First-principles data

At the PET-OMAD-S (machine-learned potential) level, AlB2-type ScB2 shows a volume per atom of 9.8 Å^3/atom. Measurements on ScB2 (P6/mmm) find a volume of 10.08 Å³/atom (diffraction). According to LDA, the (110) surface of zinc-blende GaBi (F-43m) (8.9 Å film) has an ionization potential (IP) of 4.09 eV. According to rSCAN, CsPbBr2Cl (P4/mmm) (remark: doubtful: it includes the strain energy of another functional's geometry) has a formation energy referenced to the Pm-3m phases of CsPbBr3 and CsPbCl3 of 1.246 meV/atom. At the PBE level, a neutral missing nickel atom (v_Ni) (site 1 of 3) in orthorhombic Fe3CoNi8 (Cmmm, #65) (24 atoms per supercell, pure elements as reference) shows a formation energy of 1.78 eV.